DFT results

According to DSH, SnAlSrH [P3m1, No. 156] has a computed band gap of 1.0 eV.
According to HSE06, rubidium orthovanadate [I-42m, No. 121] has a computed band gap of 4.7 eV.
At the HSE06 level, zinc tin trioxide [R32, No. 155] shows a computed band gap of 3.0 eV. As measured, ZnSnO3 (R-3) has an optical gap of 3.7 eV (at an unstated temperature, by optical absorption).
According to rVV10, Sc2PbS4 [R-3m, No. 166] has a computed band gap of 1.1 eV.
At the r²SCAN+SOC level, MoPt2-type Pt2V [Immm, No. 71] shows a computed band gap of 0.0 eV.
At the PBEsol+SOC level, manganese disulphide [R-3m, No. 166] shows a computed band gap of 0.0 eV. As measured, MnS2 (Pa-3) has a band gap of 2.0 eV (approximate value quoted from Zhou et al.).
According to LDA, ScGaZnO4 [R3m] (+1.5% biaxial strain in the (0001) plane) has a computed band gap of 2.5 eV.
At the HSE06 level, SrRuTeO6 [P312] (at 5 GPa) shows a computed band gap of 1.9 eV.
According to r²SCAN+D3(BJ)+SOC, NbReSSe3 [P3m1] has a computed band gap of 0.0 eV.
According to HSE12s, TaSeS [P2/m, No. 10] has a computed band gap of 0.0 eV. Measurements on TaSeS (phase not stated) find a band gap of 0 eV (a metal, no gap).
At the PBEsol level, silver aluminum diselenide [P-4m2, No. 115] (-1.5% biaxial strain in the (001) plane) shows a computed band gap of 0.7 eV. When unstrained AgAlSe2 (I-42d) is measured, the band gap is 2.55 eV.
At the LDA level, PNO [Cc, No. 9] (+2% biaxial strain in the (001) plane) shows a computed band gap of 4.9 eV.